Simulation summary

[DFT (r2SCAN)] ordered Hf0.25Ti0.75O2 (Cm, no. 8), -1% equibiaxial strain in (001): electron band mass = 0.74 m0
[DFT (PBEsol)] Na2Nb2Se3O (P3m1, no. 156): electron band mass = 0.60 m0
[MS2] ordered GaTe0.25Se0.25S0.5, 2D sheet: electron band mass = 0.25 m0
[DFT (r2SCAN)] ordered Cs0.25Li0.75TaS3 (Im-3, no. 204) (remark: doubtful): electron band mass = 0.15 m0
[HISS] C4H5BrClN3 (P-1, no. 2), at a pressure of 0.5 GPa: electron band mass = 3.18 m0
[hybrid DFT (HSE06)] CsRbAgBi (P21/m, no. 11): electron band mass = 0.18 m0
[DFT (r2SCAN)] WTeO6 (P2/m, no. 10): electron band mass = 0.46 m0
[DFT (PBEsol)] La3Cu3Bi4 (I-43d, no. 220) (remark: doubtful: the gap is so narrow that the bands may be inverted): electron band mass = 0.25 m0
[PBEsol+D3(BJ)] bismuth oxyselenide (I4/mmm, no. 139): electron band mass = 0.16 m0 [measured: electron mass 0.37 m_e (along c)]
[rVV10] C7H5IO2 (P21): electron band mass = 4.20 m0
[rev-vdW-DF2] gold monocyanide (R3m, no. 160): electron band mass = 0.45 m0
[HSE06+D3(BJ)] AsSF (P21): electron band mass = 0.63 m0
[N12] C4H5IN2O (P-1, no. 2), (010) in-plane biaxial strain of -4.5%, no out-of-plane cell relaxation (remark: doubtful): electron band mass = 1.53 m0
[GLLB-SC] ZnAlInS2Te2 (C2, no. 5) (remark: doubtful): electron band mass = 0.27 m0
[DFT (r2SCAN)] silver aluminum ditelluride (I-42d, no. 122), +3% equibiaxial strain in (100): electron band mass = 0.14 m0
[r2SCAN+D3(BJ)] C6H5N3OSe (P21), at 6 GPa: electron band mass = 3.49 m0